Simulation summary

NaCaYF6 (Imm2, #44) by r²SCAN => bulk modulus B0 78 GPa
Li4BrCl3 (Pm-3m, #221) by r²SCAN => bulk modulus B0 33 GPa
Ge3O4F4 (Pm, #6) by r2SCAN+rVV10 => bulk modulus B0 49 GPa
V2ZnB2 (P-6m2, #187) by GGA-PBE => bulk modulus B0 165 GPa
MnTiO4 (I4_1md, #109) by r²SCAN => bulk modulus B0 242 GPa
Sr2Ge (Fm-3m, #225) by r2SCAN+rVV10 => bulk modulus B0 31 GPa
Nb2NH (P3m1, #156) by r²SCAN => bulk modulus B0 229 GPa
CaLu3HfN5 (Cm, #8) by r²SCAN => bulk modulus B0 179 GPa
LaNi2Al3 (Cmcm, #63) by r²SCAN => bulk modulus B0 106 GPa
V2MoN3 (P6_3/mmc, #194) by GGA-PBE => bulk modulus B0 340 GPa
RbTlS (Pnma, #62) by r2SCAN+rVV10 => bulk modulus B0 20 GPa
CuMnO2 (C2/m) by r2SCAN+U => bulk modulus B0 129 GPa; vs experimental value: bulk modulus 116 GPa (monoclinic distorted delafossite, powder, synchrotron XRD in diamond anvil cell)
EuTiO3 (Imma, #74) by r²SCAN => bulk modulus B0 191 GPa; vs experimental value: EuTiO3 (cubic perovskite, Pm-3m): bulk modulus 180.9 GPa (powder, 300 K, high-pressure x-ray diffraction)
Li3BSe3 (P63/m) by GGA-PBE => bulk modulus B0 16 GPa
α-PbO2-type SnO2 (Pbcn, #60) by GGA-PBE => bulk modulus B0 168 GPa; vs experimental value: bulk modulus 208 GPa (powder, X-ray diffraction in a diamond anvil cell)
EuNbO2N (P4/mmm, #123) by r²SCAN => bulk modulus B0 206 GPa
Pd6Ga2Si (P-62m) by GGA-PBE => bulk modulus B0 153 GPa
V6WOs (P4/mmm, #123) by r²SCAN => bulk modulus B0 241 GPa
MgAlO(PO4) (C2/c, #15) by r²SCAN => bulk modulus B0 164 GPa
V4C3 (C2/c) by r²SCAN => bulk modulus B0 229 GPa
Lu3HgN (Pm-3m) by r²SCAN => bulk modulus B0 108 GPa
CaPt3B (P4mm) by r²SCAN => bulk modulus B0 171 GPa
CaCu2Ge2 (I4/mmm, #139) by r²SCAN => bulk modulus B0 88 GPa
Zr3C2N (Immm, #71) by r²SCAN => bulk modulus B0 243 GPa